Formula; Space group; Case; observed; Functional; Remark; Theoretical band gap [eV]
SnHf2S2Se4; C2; -; -; B1WC; -; 0.89
ordered Mg0.25Hg0.75S0.25Se0.5Te0.25; Cm, No. 8; (100)-plane biaxial strain: -2.4%; -; PBEsol+D3(BJ); doubtful: the gap is so narrow that the bands may be crossed or inverted; 0.12
CrIr3; P2/m, No. 10; -; -; HSE06; not the ground state; 0.00
Na2AcLuSe4; P2/m; -; -; r²SCAN; -; 2.48
ordered TiPtSn0.25Si0.75; P-43m, No. 215; -; -; HSE06; -; 1.64
Li2CaMgBr6; R3, No. 146; -; -; HSE06; -; 5.63
Sc2ZnHfO6; R3, No. 146; -; -; HLE16; -; 4.54
SrTa2O6; C2/m; +2.4% shear strain between [100] and [010]; unstrained SrTa2O6 (phase not stated): band gap = 4.4 eV (powder); HSE06; -; 5.82
orthorhombic FeTe2; -; pressurized to 1.5 GPa; FeTe2 (Pnnm) at ambient pressure: band gap = 0.92 eV (thermal gap); PBEsol+DMFT; -; 0.00
CdZnGe2Bi4; I-4; -1.5% biaxial strain in the (001) plane; -; r²SCAN; -; 0.00
CsKS; R-3m, No. 166; -; -; HSE06; -; 3.02
Rb2O; P63/mmc, No. 194; -; -; PBE0; -; 1.58
Pb2SnSSe2; P-3m1, No. 164; -; -; TM; -; 0.00
MoCdInF6; P312, No. 149; -; -; evGW0@r2SCAN; -; 4.30
TiO2-II; Pbcn, No. 60; shear strain of +1.8% between the [001] and [100] directions; TiO2 (Pbcn): band gap = 3.18 eV (powder, nanostructure, valence-loss EELS and UV-VIS diffuse reflectance); mBEEF; -; 3.09
Hf3Si5C8; P3m1, No. 156; -; -; HSE06; -; 1.34